[DFT-PBEsol] InAl2PAs2 (I-4m2): hole eff. mass (directional harmonic avg.) = 0.202 m_0, G_VRH = 35.75 GPa, VRH-averaged elastic modulus E = 91.82 GPa, C11 = 127.6 GPa, C12 = 32.33 GPa
[LDA (VWN)] PtZn (P4/mmm), on the lattice of NiZn: electronic DOS in a window of about ±0.2 eV centered on the Fermi energy = 0.175 states/eV per atom, Fermi velocity averaged over the Fermi surface = 13.07 10⁵ m/s
[DFT-r2SCAN] AlB2-type ScB2 (P6/mmm, #191): electronic DOS in a window of about ±0.2 eV centered on the Fermi energy = 0.281 states/eV per atom, Fermi velocity averaged over the Fermi surface = 6.307 10⁵ m/s, Drude ħω_p (rms average over x, y and z) = 5.566 eV, Drude ħω_p (ab-plane component) = 5.702 eV, bare c-axis plasma frequency ωp,c = 5.284 eV, ρ × λ (directional average) = 10.62 10⁻¹⁶ Ω m²
[DFT-PBEsol] LaMg3 (Fm-3m): room-temperature resistivity = 21.4 μΩ cm
[DFT-r2SCAN] HfZrC2 (P-6m2, #187): ΔEf = -0.89 eV atom⁻¹
[optB86b-vdW] B2 AlIr, -1% biaxial strain in the (001) plane: electronic DOS in a window of about ±0.2 eV centered on the Fermi energy = 0.291 states/eV per atom, Drude ħω_p (rms average over x, y and z) = 4.440 eV, Drude ħω_p (ab-plane component) = 4.249 eV, bare c-axis plasma frequency ωp,c = 4.798 eV, ρ × λ (directional average) = 19.13 10⁻¹⁶ Ω m², in-plane ρλ product = 25.23 10⁻¹⁶ Ω m²
[DFT-PBEsol] NaCl-type LaSe: C44 = 16.62 GPa, Drude ħω_p (rms average over x, y and z) = 5.511 eV, ρ × λ (directional average) = 11.69 10⁻¹⁶ Ω m², polycrystalline Poisson's ratio ν (Hill average) = 0.304, aggregate compressional wave velocity VP = 4.328 km/s, aggregate shear-wave velocity VS = 2.295 km/s
[DFT-r2SCAN] Mo2NP (P-6m2, #187): in-plane ρλ product = 11.99 10⁻¹⁶ Ω m², bulk resistivity × MFP, c direction = 6.942 10⁻¹⁶ Ω m²
[DFT-PBEsol] Heusler Ni2LiGe (Fm-3m, #225): mass density = 7.461 g/cm^3, average distance from each atom to its closest neighbor = 2.424 angstrom, a = 5.597 angstrom, mean bond length between the Ge site and its 8 nearest neighbours = 2.424 angstrom
[PET-OMAD-S (machine-learned potential)] SnInNb6 (Pm-3, #200): V/N = 18.2 Å3/atom
[DFT-PBE] InTi3N4 (Pm-3m, #221): electronic DOS in a window of about ±0.4 eV centered on the Fermi energy = 0.456 states/eV per atom
[DFT-PBEsol] hcp Ag (P63/mmc, #194): V/N = 16.6 Å3/atom; vs lab value: volume 17.81 Å³/atom (diffraction)